DFT results

Tl2HgSnTe4 (thallium mercury tin telluride) (space group I-42m, tetragonal) by r2SCAN => volume 33.9 Å³/atom; vs experimental value: volume 31.54 Å³/atom (175 K, diffraction)
hexagonal CaCu$_2$Zn$_3$ (space group P6/mmm), Na$_\text{Ca}$, 1/6 substitution by r2SCAN+SOC => density of states within about 0.4 eV of the Fermi level 0.414 states/eV per atom
orthorhombic FeCoAl$_{12}$ (space group Amm2), Co$_\text{Al}$ (q = 0) (next to 10 Al and 1 Fe), cell size N$_{atoms}$ = 28 by r2SCAN => mean outward shift of the defect site's first shell of neighbours -0.110 Å, largest shift of a host atom 0.289 Å
trigonal CaPtP (space group P-3m1), V$_\text{Pt}$ (q = 0), cell size N$_{atoms}$ = 54 by HSEsol (remark: doubtful) => density of states within about 0.4 eV of the Fermi level 0.433 states/eV per atom